Computed values

At the HSE level, Rb2CrCl2Br2 [I4/mmm] (spins alternating (001) planes) shows a magnetic moment of 0.00 μB per atom.
In the lab, SnO (tetragonal, PbO (red) type, P4/nmm) shows a density of 6.4 g/cm³ (X-ray). At the rev-vdW-DF2 level, SnO [Pnma] shows a unit-cell parameter a of 11.86 Å, a length of lattice vector b of 3.380 Å, a c of 3.829 Å, a mass per unit volume of 5.830 g/cm3 and a ⟨dNN⟩ of 2.146 Å.
In experiments on NiSi (Pnma), the volume is 12.15 Å³/atom (diffraction). According to r²SCAN, nickel monosilicide (NiSi) [C2] has a mean atomic volume of 11.1 Å³ per atom.
At the PET-OMAD-S (machine-learned potential) level, SrLaNaSTe₂ [Cmcm] (remark: without LO-TO splitting) shows a highest-frequency Γ mode without LO–TO splitting of 269 cm-1.
Experimentally, Cd2GeO4 (amorphous) has an electron mass of 0.33 m_e. According to r²SCAN, Cd2GeO4 [I4/mmm] has a me* of 0.19 m_0.
According to MACE-MPA-0 (machine-learned potential), ordered Al₀.₈₇₅In₀.₁₂₅N [P3̄m1] has a mean atomic volume of 9.1 Å³ per atom.
According to GGA-PBEsol, RuPtP [F4̄3m] has a mean atomic volume of 14.2 Å³ per atom.
At the PBEsol+DMFT level, TiVO₄ [Pmc2₁] shows a highest long-lived on-site d-electron moment in the paramagnetic (PM) phase of 0.934 μ_B and a largest instantaneous d-shell moment m_inst of 1.571 μ_B.
According to GGA-PBEsol, La₄Rh₂Cu₃Au [Cm] has a mean atomic volume of 21.8 Å³ per atom.
According to GGA-PBEsol, PtZn₈ [I4/mmm] ((001) biaxial strain, ε = +2%) has a calculated band gap of 0.00 eV.
According to HSE, Zr₄NiPdGe₂Si₂ [Cm] has a DOS within ~0.2 eV of EF of 0.366 states/eV per atom.
According to vdW-DF3-opt2, CrRh [R-3m] (remark: not the ground state; doubtful) has a calculated band gap of 0.00 eV.